Computed values

crystal & symmetry & system & theory & result & experimental value \\
\hline
Al1 As5 Ga7 P3 & Pm & Si at the Ga position (SiGa) (site 4 of 7), 7.14% Si & GGA-PBEsol & unit-cell edge length a 6.830 angstrom; lattice parameter b 3.963 angstrom; lattice constant c 13.05 angstrom; average distance from the impurity site to the 4 nearest atoms 2.400 angstrom; change in average atomic volume 0.276 % & - \\
Ti5Ga3 & P63/mcm & - & GGA-PBEsol & unit-cell edge length a 7.541 angstrom; lattice constant c 5.225 angstrom & a = 7.604, c = 5.288 Å (diffraction) \\
Br4 Mg1 Zn1 & C2/m & - & PBE+D3(BJ) & unit-cell edge length a 12.71 angstrom; lattice parameter b 3.777 angstrom; lattice constant c 6.545 angstrom; density ρ 4.392 g/cc; nearest-neighbor distance averaged over all atoms 2.639 angstrom; β (conventional cell) 99.81 ° & - \\
Ga1 In1 S2 & P-6m2 & Br at the S position (BrS) (next to 3 In), 25% Br & PBE+D3(BJ) & unit-cell edge length a 3.703 angstrom; lattice constant c 16.27 angstrom; average distance from the impurity site to the 3 nearest atoms 2.871 angstrom; change in average atomic volume 1.104 % & - \\
Al1 In1 N2 & P3m1 & Si at the N position (SiN) (site 2 of 6), 1 in 18 & GGA-PBEsol & unit-cell edge length a 3.363 angstrom; lattice constant c 16.51 angstrom; average distance from the impurity site to the 4 nearest atoms 2.367 angstrom; change in average atomic volume 4.408 % & - \\
Mo2 Se1 Te3 & P3m1 & As at the Te position (AsTe) (site 6 of 6), 1 in 18 & rVV10 & unit-cell edge length a 3.536 angstrom; lattice constant c 27.52 angstrom; average distance from the impurity site to the 3 nearest atoms 2.560 angstrom; change in average atomic volume -1.394 % & - \\
Mg2 O6 Si1 Ti1 & R3 & In at the Si position (InSi), 1 in 4 & GGA-PBEsol & unit-cell edge length a 4.988 angstrom; lattice constant c 13.78 angstrom; average distance from the impurity site to the 6 nearest atoms 2.127 angstrom; change in average atomic volume 4.342 % & - \\
Au & Im-3m & - & GGA-PBE & unit-cell edge length a 3.303 angstrom & - \\
Hf1 S2 Te2 Zr1 & - & free-standing 2D crystal & GGA-PBEsol & unit-cell edge length a 3.680 angstrom; lattice parameter b 6.498 angstrom; nearest-neighbor distance averaged over all atoms 2.639 angstrom; distance between the outermost atomic planes 3.825 angstrom; mean bond length at the S site for 3-fold coordination 2.540 angstrom & - \\
Nb2CSn MAX phase & P63/mmc & Pb substituting for Sn, 1 in 8 & GGA-PBEsol & unit-cell edge length a 3.236 angstrom; lattice constant c 13.78 angstrom; average distance from the impurity site to the 12 nearest atoms 3.115 angstrom; change in average atomic volume 0.522 % & - \\
La2 Nb1 O8 Ta1 & C2 & Y at the La position (YLa) (site 1 of 2), 1 in 4 & r²SCAN & unit-cell edge length a 7.238 angstrom; lattice parameter b 11.36 angstrom; lattice constant c 5.161 angstrom; average distance from the impurity site to the 8 nearest atoms 2.406 angstrom; change in average atomic volume -2.773 % & - \\
Nb2InC MAX phase & P63/mmc & - & GGA-PBE & unit-cell edge length a 3.190 angstrom; lattice constant c 14.49 angstrom & a = 3.169, c = 14.352 Å (293 K, powder XRD) \\
Hf2Ta3C5 & C2/m & - & GGA-PBEsol & unit-cell edge length a 10.56 angstrom; lattice parameter b 3.183 angstrom; lattice constant c 7.801 angstrom & - \\
S1 Se1 Ti1 & P-3m1 & - & PBE+D3(BJ) & unit-cell edge length a 3.410 angstrom; lattice constant c 11.40 angstrom & - \\
Ga1 In1 P2 & P3m1 & - & LDA & unit-cell edge length a 3.954 angstrom; lattice constant c 13.10 angstrom & - \\
Cr1 Mo1 N2 & P63/mmc & Ti at the Mo position (TiMo), 25% Ti & GGA-PBEsol & unit-cell edge length a 2.739 angstrom; lattice constant c 10.79 angstrom; average distance from the impurity site to the 6 nearest atoms 2.120 angstrom; change in average atomic volume -0.698 % & - \\
half-Heusler HfNiSi & - & - & GGA-PBE & unit-cell edge length a 5.784 angstrom; density ρ 9.107 g/cc; nearest-neighbor distance averaged over all atoms 2.504 angstrom; mean bond length at the Si site for 4-fold coordination 2.504 angstrom & - \\
TeO2 & P43212 & F substituting for O, 1 in 16 & GGA-PBE & unit-cell edge length a 5.006 angstrom; lattice constant c 7.798 angstrom; average distance from the impurity site to its closest neighbour 2.102 angstrom; change in average atomic volume 3.389 % & - \\
Ag1 Na1 Sn1 & P63/mmc & - & GGA-PBE & unit-cell edge length a 4.981 angstrom; lattice constant c 6.437 angstrom & - \\
Al1 O8 Sc1 Ta2 & Imm2 & W at the Ta position (WTa) (site 2 of 2), 1 in 6 & GGA-PBEsol & unit-cell edge length a 6.583 angstrom; lattice parameter b 6.592 angstrom; lattice constant c 6.109 angstrom; average distance from the impurity site to the 6 nearest atoms 1.981 angstrom; change in average atomic volume -0.426 % & - \\
C16 Zr2Rh & - & Ni at the Rh position (NiRh), 1 in 8 & r²SCAN & unit-cell edge length a 6.498 angstrom; lattice constant c 5.581 angstrom; average distance from the impurity site to the 10 nearest atoms 2.760 angstrom; change in average atomic volume -1.106 % & - \\
WMo3Ge4Si4 & P4mm & - & r²SCAN & unit-cell edge length a 4.616 angstrom; lattice constant c 8.011 angstrom & - \\
Hf2 Nb1 O8 Ti1 & C2/m & F at the O position (FO) (next to 2 Hf and 1 Nb), 3.12% F & LDA & unit-cell edge length a 9.485 angstrom; lattice parameter b 6.172 angstrom; lattice constant c 4.739 angstrom; average distance from the impurity site to the 3 nearest atoms 2.157 angstrom; change in average atomic volume 0.502 % & - \\
orthorhombic GeSe & - & - & rev-vdW-DF2 & unit-cell edge length a 11.07 angstrom; lattice parameter b 3.899 angstrom; lattice constant c 4.373 angstrom; density ρ 5.336 g/cc; nearest-neighbor distance averaged over all atoms 2.585 angstrom; mean interlayer distance 5.534 angstrom & a = 10.828, b = 3.834, c = 4.382 Å (orthorhombic Pnma, 300 K, Pnma setting, powder XRD, on the paper's own axes), density 5.529 g/cm³ (orthorhombic) \\
Co1 Ni1 Si4 & P4/mmm & - & GGA-PBEsol & unit-cell edge length a 3.772 angstrom; lattice constant c 5.333 angstrom & - \\
Li1 Zn1 & Fd-3m & - & LDA & unit-cell edge length a 5.946 angstrom; density ρ 4.571 g/cc; nearest-neighbor distance averaged over all atoms 2.575 angstrom; minimum nearest-neighbour distance 2.575 angstrom & a = 6.22 Å (δ'', cF16) \\
Ag1 I6 Li1 Re1 & R3 & - & rev-vdW-DF2 & unit-cell edge length a 7.204 angstrom; lattice constant c 19.54 angstrom; density ρ 6.025 g/cc; nearest-neighbor distance averaged over all atoms 2.790 angstrom; mean interlayer distance 6.514 angstrom & - \\
Al6 Cu2 Ru1 & Cmmm & - & GGA-PBEsol & unit-cell edge length a 5.753 angstrom; lattice parameter b 17.46 angstrom; lattice constant c 5.791 angstrom & - \\
C1 Ge1 Si2 & P3m1 & - & GGA-PBE & unit-cell edge length a 3.462 angstrom; lattice constant c 5.955 angstrom & - \\
Ba3 Nb2 O9 Sr1 & P-3m1 & Mo at the Nb position (MoNb), 1 in 4 & GGA-PBE & unit-cell edge length a 5.985 angstrom; lattice constant c 7.715 angstrom; average distance from the impurity site to the 3 nearest atoms 1.887 angstrom; change in average atomic volume -0.896 % & - \\
Ag & Fm-3m & - & GGA-PBEsol & unit-cell edge length a 4.053 angstrom; density ρ 10.77 g/cc; nearest-neighbor distance averaged over all atoms 2.866 angstrom; mean bond length at the Ag site for 12-fold coordination 2.866 angstrom & a = 4.086 Å (298 K), density 10.5 g/cm³ (bulk) \\
B31 NiSi & - & Fe at the Ni position (FeNi), 1 in 16 & GGA-PBE & unit-cell edge length a 5.207 angstrom; lattice parameter b 3.298 angstrom; lattice constant c 5.686 angstrom; average distance from the impurity site to the 10 nearest atoms 2.477 angstrom; change in average atomic volume -0.095 % & - \\